DFT results

* CeSiC2 [I-42d]: DFT-HSE06 V/N 13.0 Å^3/atom
* FeSc2TaS6 [I41/amd]: r2SCAN+rVV10 E_f -1.50 eV per atom
* CuBi3 [Pmna]: r2SCAN+rVV10 theoretical band gap 0.00 eV
* HgZn2In4Se9 [P1]: r2SCAN+rVV10 cohesive energy 3.11 eV per atom
* Ta3FeRu4 [Pbam]: DFT-r2SCAN E_f -0.28 eV per atom
* Cs2NaLuAl2V8Si14O46 [P1]: r2SCAN+U+rVV10 V/N 17.5 Å^3/atom
* PtTiTe4 [P2/m]: DFT-r2SCAN D_calc 7.20 g/cm^3, cohesive energy 3.78 eV per atom, DOS at the Fermi level 0.437 per eV per atom
* Ni2Rh2O5 [Pba2]: r2SCAN+U theoretical lowest direct bandgap 1.51 eV
* B2O3 [I213]: r2SCAN+rVV10 V/N 42.4 Å^3/atom [lab value: B2O3 (P3121): volume 9.05 Å³/atom (diffraction)]
* K3DyF6 [P63/mmc]: DFT-r2SCAN (remark: 4f moments left out) magnetic moment 0.00 μ_B/atom
* ThCo3 [R-3m]: DFT-r2SCAN (remark: the magnetic order is undecided) maximum magnetic moment on an individual atom 1.55 μB, saturation magnetisation μ_0M_s 0.64 T, absolute spin polarisation at the Fermi level 34 %, energy advantage of parallel spin alignment over the best alternative arrangement 2 meV per magnetic atom
* BaZr(BO3)2 [R-3c]: DD-r2SCANH with spin-orbit coupling theoretical band gap 7.75 eV
* Sr2NiGa5Si [Ama2]: DFT-r2SCAN E_f -0.49 eV per atom
* BeSi(AsO4)2 [P-4]: diffusion Monte Carlo on cohesion (with LDA's fixed nodes, against r2SCAN) DMC correction to E_coh 0.06 eV per atom
* AgBi3 [P3m1]: PET-MAD, harmonic, on a structure that the potential relaxed and DFT didn't lowest zone-center optical phonon frequency (MLIP, imaginary shown as negative) -2 cm⁻¹, highest Γ-point phonon frequency without LO-TO splitting (machine-learning potential) 167 cm⁻¹, lowest phonon frequency at cell-doubling wavevectors from a machine-learning potential (negative if imaginary) -23 cm⁻¹, most negative phonon frequency (MLIP, 0 if no imaginary modes) -23 cm⁻¹, phonon ω_max (MLIP) 179 cm⁻¹
* PtSnO4 [I41md], NM calculation: r2SCAN+rVV10 E_f -1.29 eV per atom
* Be3CO [R-3]: DFT-r2SCAN E_f -0.89 eV per atom
* W3RhP2 [P21/m]: r2SCAN+rVV10 magnetic moment 0.00 μ_B/atom
* Cr2ReO5 [C2/c]: r2SCANh E_f -2.08 eV per atom
* Na2LaTi2RuO9 [P-3c1]: r2SCAN+U E(lowest collinear) − E(spin spiral) 5.7 meV per magnetic atom, spin rotation per unit length along the spiral propagation direction 440 ° per nm, spin-spiral wavelength λ 8 angstrom, spin-spiral turn angle between the closest neighbors that turn, measured from collinear alignment 60 degrees
* LiLaV2O6 [Cmmm]: DFT-r2SCAN theoretical band gap 0.00 eV
* Mn3SnB [Pm-3m]: DFT-r2SCAN (remark: with spin-orbit coupling) decomposition energy (negative if stable) 101 meV/atom
* TiCF7 [I4/mmm]: r2SCAN+U+rVV10 (remark: the magnetic order is undecided) maximum magnetic moment on an individual atom 0.68 μB, saturation magnetisation μ_0M_s 0.11 T, energy advantage of parallel spin alignment over the best alternative arrangement 0.0 meV per magnetic atom
* CaAlO(AsO4) [C2/c]: diffusion Monte Carlo on cohesion (with LDA's fixed nodes, against r2SCAN+rVV10) DMC correction to E_coh -0.13 eV per atom
* MnSi2 [I4/mmm]: DFT-r2SCAN D_calc 5.29 g/cm^3, decomposition energy (negative if stable) 39 meV/atom, cohesive energy 4.39 eV per atom, DOS at the Fermi level 0.17 per eV per atom [lab value: MnSi2 (tetragonal): density 5.24 g/cm³]
* CrTa17N9 [Cm]: DFT-r2SCAN shear modulus 154 GPa, Young's modulus 392 GPa
* SrCr3Ga5 [Amm2]: DFT-r2SCAN magnetic moment 0.00 μ_B/atom
* BaZrNbSe5 [P1]: DFT-r2SCAN V/N 29.0 Å^3/atom
* ScGe3As5 [P3m1]: r2SCAN+rVV10 E_f -0.36 eV per atom
* Co3Rh [Fm-3m]: DFT-r2SCAN bulk modulus K 208 GPa
* CuO [P42/m]: DFT-HSE06 theoretical lowest direct bandgap 2.93 eV, D_calc 6.56 g/cm^3, decomposition energy (negative if stable) 61 meV/atom [lab value: CuO (monoclinic, C2/c): density 6.45 g/cm³ (293 K)]
* HfSe [R-3m], NM calculation: r2SCAN+rVV10 D_calc 8.71 g/cm^3, cohesive energy 5.63 eV per atom, DOS at the Fermi level 0.762 per eV per atom